DFT results

Crystal; Symmetry; System; Theory; Remark; Result; experiment
Zr₂ZnGa₇; P4mm, No. 99; no spin; GGA-PBE; -; "shear modulus 35 GPa; Young's modulus 93 GPa"; -
VCrRh₆; P4/mmm, No. 123; -; r²SCAN; -; volume 13.5 Å³/atom; -
sodium metagermanate; Cmc2₁, No. 36; -; HSE; -; volume 13.9 Å³/atom; volume 13.83 Å³/atom (diffraction)
Pb3Ni2O4(PO4)2; C2/m; -; r2SCAN+U; the magnetic order is undecided; "largest atomic moment 0.86 μB; magnetisation 0.00 T; size of the spin polarisation at Fermi level 42 %; lead of parallel spins over the best other order 3 meV per magnetic atom"; -